Crystal & Space group & Functional & Result & measured \\
\hline
Sc$_4$AgGa$_2$Al & #166 & r2SCAN & scandium 3d occupation number per atom 1.9; band center ε_3d − E$_F$ of occupied Sc states -1.87 eV; silver 4d occupation number per atom 9.7; band center ε_4d − E$_F$ of occupied Ag states -5.43 eV; gallium 4s occupation number per atom 1.3; band center ε_4s − E$_F$ of occupied Ga states -6.70 eV & - \\
lithiowodginite (LiTa$_3$O$_8$) & - & r2SCAN & E$_{coh}$ with spin-orbit coupling 6.94 eV atom⁻¹ & - \\
LaY$_2$Sb$_3$ & #164 & r2SCAN+rVV10 & absorption cross section per unit volume of a small sphere in water from 400 to 700 nm 12 μm²/μm³; absorption cross section per unit volume of a small sphere in water from 700 to 1350 nm 4.8 μm²/μm³ & - \\
Cs$_2$NpO$_2$(SO$_4$)$_2$ & #14 & r2SCAN & electron DOS effective mass 18 m0; effective DOS N$_c$ (T = 300 K) 2e+21 per cm³; spacing of the two lowest conduction bands in the spin channel of the CBM 0.00 eV; E$_{CBM}$(opposite spin) − E$_{CBM}$ 0.30 eV; m$_{dh}$* 17 m0; effective density of states in the valence band at 300 K 1.8e+21 per cm³ & - \\
NaAg3S2 & Fd-3m & r2SCAN shifted to the HSE06 gap & α$_{dir}$(589 nm) 0.12 per μm; ideal solar cell efficiency η (thickness L = 0.5 μm, direct absorption) 12.8 % & - \\
NbAs & Cmcm & r2SCAN & shear modulus G 97.2 GPa; Young's modulus E 244 GPa; transverse contraction ratio 0.26; crystal density 8.10 g/cm^3; B 167 GPa; elastic anisotropy index Aᵁ 0.23 & NbAs (tetragonal, I41md): density = 7.93 g/cm³, bulk modulus = 180 GPa (high-pressure XRD) \\
Y4SeS3 & Pm-3m & r2SCAN & density of states at the Fermi level 0.46 per eV per atom & - \\
Ag$_3$ScF$_7$ & #8 & r2SCAN & density of states at the Fermi level 0.54 per eV per atom & - \\
CsLaCoO$_4$ & #11 & r2SCAN+U & shortest Co–O bond length 1.77 angstrom; shortest La–O bond length 2.42 angstrom; shortest Cs–O bond length 2.94 angstrom & - \\
ScZrAg$_6$ & #25 & r2SCAN & elastic stiffness constant C$_{11}$ 193 GPa; elastic stiffness constant C$_{12}$ 69.8 GPa; elastic stiffness constant C$_{13}$ 63.1 GPa; elastic stiffness constant C$_{22}$ 154 GPa; elastic stiffness constant C$_{23}$ 94.1 GPa; elastic stiffness constant C$_{33}$ 179 GPa & - \\
SrCaPt2 & P-6m2 & r2SCAN & mean Sr Bader volume 19.2 Å³; mean Ca Bader volume 15.0 Å³; mean Pt Bader volume 34.6 Å³ & - \\
Li3FeO2F2 & P2/c & r2SCAN+U & formation enthalpy -2.48 eV atom⁻¹ & - \\
LaCu$_2$Si & #194 & r2SCAN & magnetisation μ$_{0M}$ 0.087 T; spin polarization P at the Fermi energy -31 % & - \\
C$_{17}$H$_{12}$F$_3$NO$_2$ & #2 & r2SCAN+SOC & spin splitting ΔE$_{VB}$ 0.00 meV; spin-splitting coefficient α$_{VB}$ 0.00 eV Å; spin splitting Δ$_{CB}$ 0.00 meV; conduction-band spin-splitting coefficient α 0.00 eV Å & - \\
WPd$_5$Cu$_4$ & #123 & r2SCAN & reflectance at 450 nm 58 %; reflectance at 550 nm 59 %; reflectance at 633 nm 62 %; reflectance at 650 nm 63 % & - \\
TiIr$_3$Ga$_2$ & #65 & r2SCAN & average net Bader charge per Ti atom 1.61 e; average net Bader charge per Ir atom -1.06 e; average net Bader charge per Ga atom 0.78 e & - \\
orthorhombic silicon diarsenide & - & r2SCAN+rVV10 & silicon 3p occupation number per atom 2.5; arsenic 4s occupation number per atom 1.7; VBM-referenced center of mass of the occupied As 4s partial DOS -10.48 eV; arsenic 4p occupation number per atom 3.4; VBM-referenced center of mass of the occupied As 4p partial DOS -3.22 eV & - \\
C$_{24}$H$_{20}$N$_2$O$_{12}$ & #2 & r2SCAN+rVV10 & formation energy relative to the convex hull 168 meV per atom; E$_{coh}$ 5.23 eV atom⁻¹; crystal density 1.65 g/cm^3 & - \\
Ca5Bi3O12 & P-62m & r2SCAN & interband imaginary permittivity ε″ at 3 eV 2.4; interband imaginary permittivity ε″ at 5 eV 0.66 & - \\
sulvanite copper niobium selenide & #215 & r2SCAN shifted to the HSE06 gap & α$_{dir}$(589 nm) 0.00 per μm; ideal solar cell efficiency η (thickness L = 0.5 μm, direct absorption) 5.6 % & - \\
Ba$_2$Ag$_4$InSn$_3$ & #115 & r2SCAN & shear modulus G 21.0 GPa; Young's modulus E 55.6 GPa; transverse contraction ratio 0.33; crystal density 7.28 g/cm^3; B 52.9 GPa; elastic anisotropy index Aᵁ 0.37 & - \\
LaScP & #129 & r2SCAN & net spin moment 0.32 Bohr magnetons per atom & - \\
Li4Y3ThS8 & R-3m & r2SCAN & ρλ product along the least favorable axis 43.3 ×10⁻¹⁶ Ω m² & - \\
EuNi$_6$S$_8$ & #148 & r2SCAN & formation enthalpy -0.66 eV atom⁻¹ & - \\